DFT results

Na32Mn7SnO32 (#1); r²SCAN+U; energy of formation -1.74 eV per atom
L12 hafnium trialuminide; r2SCAN; energy of formation -0.41 eV per atom [experiment: HfAl3 (I4/mmm): formation enthalpy -148 kJ/mol (powder, 300 K, high-temperature direct drop calorimetry)]
Hf5Ge4 (#62), Si_{i}; r2SCAN; binding energy of one added Si atom -2.19 eV; volume that one added Si atom takes up 18.0 Å³; change of the cell's net moment with one Si atom added 0.00 μB
Y5W2O12 (#12), (11-2) surface plane; r²SCAN+U (remark: with the H2O split); adsorption energy of H2O on a metal or metalloid ion -1.26 eV; adsorption energy of CO on a metal or metalloid ion less that of H2O 0.38 eV
ZnBeS2 (R3m); r2SCAN; bulk modulus 86 GPa
Ga7AlAs8 (#216); QSGW with the vertex; band gap by QSGW with the vertex 1.85 eV
Dy6C3S2 (C2/m); r2SCAN; density 8.04 g/cm³; states at Fermi level 0.30 per eV per atom
Y3PtGe2 (#62), (102) surface plane; r2SCAN; work function 3.05 eV
Zn5TeSe4 (#160), (11-20) surface plane; r²SCAN+rVV10; surface energy 0.48 J/m²
Sr4BiZrV6O22 (P1); r2SCAN; shear modulus 34 GPa; Young's modulus 89 GPa
Cs2SrCl4 (#139); r2SCAN; volume 39.5 Å³ per atom
In8SbAs7 (#216), As_{i}; a hydrogen-like model (on r²SCAN+rVV10's band mass) (remark: a hydrogen-like estimate); defect's donor level, below the conduction-band bottom 0.00 eV
copper manganese arsenide (MnCuAs) (#62); r2SCAN; volume 15.2 Å³ per atom
Sr3W2O9 (#15); DD-r²SCANH with spin-orbit coupling; calculated band gap 5.31 eV
Cu7GaAl4 (#12); a learned potential, on slabs that it relaxed and DFT didn't; mean surface energy of the equilibrium shape, from slabs that a learned potential relaxed and DFT didn't 1.591 J/m²; share of the equilibrium shape on its main form of face, from slabs that a learned potential relaxed and DFT didn't 12 %; flatness of the equilibrium shape, from slabs that a learned potential relaxed and DFT didn't 1.03; elongation of the equilibrium shape, from slabs that a learned potential relaxed and DFT didn't 1.08; sphericity of the equilibrium shape, from slabs that a learned potential relaxed and DFT didn't 0.98
wurtzite GaN (P63mc), Zr on Ga's site; the study of a defect (r²SCAN, against HSE06's band edges); defect's formation energy in mid-gap, under the growth that favours it 0.73 eV
orthorhombic perovskite calcium iridate; r2SCAN; elongation of the equilibrium shape 1.04; flatness of the equilibrium shape 1.07; share of the equilibrium shape on its main form of face 29 %; mean surface energy of the equilibrium shape 1.431 J/m²; formation energy of a 5 nm particle -1.731 eV per atom; sphericity of the equilibrium shape 0.94
Cu2BeSnS4 (I-42m); r2SCAN; density 4.34 g/cm³; energy above competing phases 26 meV/atom; cohesive energy 3.93 eV/atom
Gd2Co7-type Pr2Ni7, H_{i}; r2SCAN (remark: 4f moments left out); binding energy of one added H atom 0.34 eV; volume that one added H atom takes up 3.5 Å³; change of the cell's net moment with one H atom added -0.51 μB
Heusler MgPd2Sb, face: (1 1 1), rich: Sb; r²SCAN+rVV10; surface energy of the lowest termination of (111) at the Sb-rich limit 0.70 J/m²; work function of the lowest termination of (111) at the Sb-rich limit 4.96 eV
CuInSnSe4 (#82), (103) surface plane; r²SCAN+rVV10 (remark: may be polar); surface energy 0.61 J/m²
Y3MnCo8 (#166), (0001) surface plane; r2SCAN; work function 2.96 eV
Ca4Al2Si2O11 (#5); r2SCAN; energy of formation -3.29 eV per atom
HgZn4Se5 (R3m); r²SCAN+rVV10; volume 23.6 Å³ per atom
Hf2NbC2 (#15), C_{i}; r2SCAN; binding energy of one added C atom 2.14 eV; volume that one added C atom takes up -0.4 Å³; change of the cell's net moment with one C atom added 0.00 μB
InHf3N2 (#194), single chlorine impurity atom; r2SCAN; heat of solution of Cl on N's site 0.75 eV; heat of solution of Cl on N's site at saturation 3.33 eV; change of volume by one atom of Cl on N's site 11.8 Å³
AgMg2InSe4 (#31), (110) surface plane; r²SCAN+rVV10; ionization potential 6.00 eV
Gd2BiI2 (P-3m1); HSE06; calculated band gap 0.00 eV
Nb2AlB6 (#191), (10-12) surface plane; r2SCAN; surface energy 2.23 J/m²
TiNiRh2 (#123), ISPIN = 1; r2SCAN; energy of formation -0.61 eV per atom
Ca4Bi2O (#139); r²SCAN+rVV10; mean electron mass 0.26 electron masses
Mg16Co15PdGe16 (#121); r2SCAN; energy of formation -0.22 eV per atom